r2SCAN predicts that Ga4Ge3 in #12 has a formation energy of 0.05 eV per atom.
As measured, TiSi (Pnma) has a formation enthalpy of -143 kJ/mol (mass spectrometry). r2SCAN predicts that titanium monosilicide in #63 has a formation energy of -0.79 eV per atom.
r2SCAN predicts that V5Mn2Zn3 in Pmma has a formation energy of -0.12 eV per atom.
r2SCAN gives V2BaSb2 in #62 a formation energy of -0.49 eV per atom.
r2SCAN+U+rVV10 gives Ca2Cu5O7 in P2/m a formation energy of -1.48 eV per atom.
r2SCAN predicts that TiGeO4 in #13 has a formation energy of -2.43 eV per atom.
r2SCAN+rVV10 predicts that NaBi2SbO6 in P-1 (no spin) has a formation energy of -1.53 eV per atom.
r2SCAN+rVV10 predicts that Pd2S in #88 has a formation energy of -0.29 eV per atom.
r2SCAN+rVV10 gives 2H-NbSe2 in P63/mmc a formation energy of -1.01 eV per atom.
r2SCAN predicts that AlGdO2 in #123 has a formation energy of -2.95 eV per atom.
r2SCAN+U predicts that VRu2O4F2 in #136 has a formation energy of -1.81 eV per atom.
HSE06 predicts that CdZn3Si4As8 in P1 has a formation energy of -0.24 eV per atom.
r2SCAN predicts that PbCaSb2O8 in #2 has a formation energy of -1.74 eV per atom.
r2SCAN+rVV10 predicts that Zn3Bi in P3 has a formation energy of 0.08 eV per atom.
r2SCAN+U predicts that cobalt(II) pyroarsenate in #1 has a formation energy of -1.42 eV per atom.
r2SCAN+rVV10 predicts that Ag2Ge2RuS5 in Amm2 has a formation energy of -0.34 eV per atom.
r2SCAN gives CsRuO6Cl in #2 a formation energy of -0.86 eV per atom.
r2SCAN gives GaAgAu2 in #82 a formation energy of -0.11 eV per atom.
r2SCAN gives FeCsSiO4 in #44 a formation energy of -2.40 eV per atom.
r2SCAN predicts that Mo3V4Ti2C9 in #187 has a formation energy of -0.49 eV per atom.
r2SCAN predicts that Hf3O4 in #10 has a formation energy of -3.19 eV per atom.
r2SCAN predicts that Mg4TaN4 in P-1 has a formation energy of -1.08 eV per atom.
r2SCAN+rVV10 predicts that NiZn3Te5 in #36 has a formation energy of -0.24 eV per atom.
r2SCAN gives SnAlPtIrHf2Li2 in #24 a formation energy of -0.89 eV per atom.
r2SCAN+rVV10 predicts that Hg5Pd3Te in #115 has a formation energy of -0.19 eV per atom.
r2SCAN+rVV10 predicts that Mo5NiP2 in P-4 has a formation energy of -0.38 eV per atom.
r2SCAN+rVV10 predicts that SnAlAsO4 in #1 has a formation energy of -2.07 eV per atom.
r2SCAN+U predicts that Ti2GeO5 in #29 has a formation energy of -2.80 eV per atom.
r2SCAN+rVV10 predicts that Al2GeSb2 in #44 has a formation energy of -0.14 eV per atom.
r2SCAN+rVV10 gives Ir2Pd2S5 in #60 a formation energy of -0.28 eV per atom.
r2SCAN+rVV10 predicts that PdV3Sb3 in #12 has a formation energy of -0.28 eV per atom.
r2SCAN+rVV10 gives Mg2TeSe in I-42d a formation energy of -1.23 eV per atom.